| Compound | Space group | Case | Method | Remark | Result | experiment |
|---|---|---|---|---|---|---|
| KAuS | Cmcm | - | DFT (r2SCAN) | - | lowest optical phonon frequency at Γ (imaginary shown as negative) 45.76 cm^-1 | - |
| LaPdGe₂Si | I4mm | under biaxial strain of +1% in the (100) plane | DFT-LDA | doubtful | elastic strain energy 1.245 meV/atom | - |
| Ba₂CdO₃ | C2/c | at the lattice parameters of Ba₂ZnO₃ | DFT (r2SCAN) | - | static dielectric constant ε0 17.8 | - |
| BaY₂Si₆ | R3̄m | - | hybrid DFT (HSE06) | - | calculated bandgap energy 0.00 eV | - |
| D022 VPt3 | I4/mmm | -0.75% uniaxial strain along [110] | DFT (r2SCAN) | - | magnetization M 0.26 μB/atom | unstrained VPt3 (I4/mmm): saturation moment per atom 0.025 μB (4.2 K, high-field magnetization to 150 kOe) |
| Cd₅HgZn₂Te₈ | P3m1 | - | DFT (PBEsol) | - | bulk elastic modulus 43 GPa | - |
| chalcopyrite magnesium silicon nitride | - | - | DFT (r2SCAN) | - | cell parameter a 4.587 Å; c lattice constant 8.014 Å; ρ_calc 3.167 g/cm³; ⟨dNN⟩ 1.835 Å; shortest Si–X distance (X in the first shell) 1.750 Å; first-shell Si bond distance (max.) 1.750 Å | MgSiN2 (Pna21): density 3140 kg/m³ (ceramic, 300 K) |
| ZrNi₂Si₂ | I4/mmm | at the lattice parameters of TaNi₂Si₂ | DFT (PBEsol) | without LO-TO splitting | ω_max(Γ) 534 cm^-1 | - |
| Li2Be2PAs | P4mm | - | PET-OMat-S (machine-learned potential) | - | volume 13.7 A^3/atom | - |
| InGa3P4 | Pmm2 | - | PET-OMat-S (machine-learned potential) | - | enthalpy of formation -0.36 eV/atom | - |
| Sc₂PdCu | P4/mmm | - | DFT (r2SCAN) | - | enthalpy of formation -0.61 eV/atom | - |
| Zr₂CN₄ | P3̄m1 | - | DFT (r2SCAN) | - | harmonic average of the effective mass of holes over crystal directions 2.470 m_e | - |
| Zr₃SSe₅ | P3m1 | - | rVV10 | - | calculated smallest direct gap 0.879 eV | - |
| BaCdW₂O₈ | I4̄m2 | - | DFT (r2SCAN) | without LO-TO splitting | ω_max(Γ) 998 cm^-1 | - |
| CdPb₃S₃Se | R3m | at the lattice parameters of MgPb₃S₃Se | DFT (r2SCAN) | without LO-TO splitting | ω_max(Γ) 250 cm^-1 | - |
| RuRh₂In₂Ga | I4/mmm | - | optB88-vdW | - | volume 16.2 A^3/atom | - |
| W6PbGe2P3 | Cmm2 | - | hybrid DFT (HSE06) | - | calculated bandgap energy 0.00 eV | - |
| Mg₂ZrN₂ | P3̄m1 | -1% [0001] uniaxial strain | hybrid DFT (HSE06) | without LO-TO splitting | ω_max(Γ) 527 cm^-1 | - |
| Ca₂AuCu₃ | Cm | - | hybrid DFT (HSE06) | - | mean density of states in a window of roughly ±0.2 eV centred on EF 0.312 states/eV per atom | - |
| BaMgHg₂Al₂ | P3̄m1 | - | DFT (PBEsol) | - | C33 73.99 GPa; C44 15.70 GPa; νH 0.301; speed of sound (longitudinal, polycrystalline) 3.430 km/s; polycrystalline shear wave velocity 1.831 km/s; θD^el 210.3 K | - |
| NiGeO3 | R3c | - | DFT (PBEsol) | not the ground state | G_VRH 108.1 GPa; E_VRH 277.8 GPa; C11 379.1 GPa; C12 159.9 GPa; C13 138.8 GPa; C33 316.9 GPa | - |
| InSbGeTe4 | R3m | -1% biaxial strain in the (0001) plane | HSEsol+SOC | - | calculated smallest direct gap 0.468 eV | - |
| Ir₆SiGe | I4̄2m | uniaxial strain ∥ [001]: +2.25%, transverse dimensions constant | PET-MAD-S 1.6 (machine-learned potential) | - | lowest optical phonon frequency at Γ (imaginary shown as negative) 37.71 cm^-1 | - |
| YVO₄ (yttrium orthovanadate) | I4₁/amd | - | DFT (PBEsol) | - | calculated bandgap energy 2.88 eV | band gap 3.8 eV |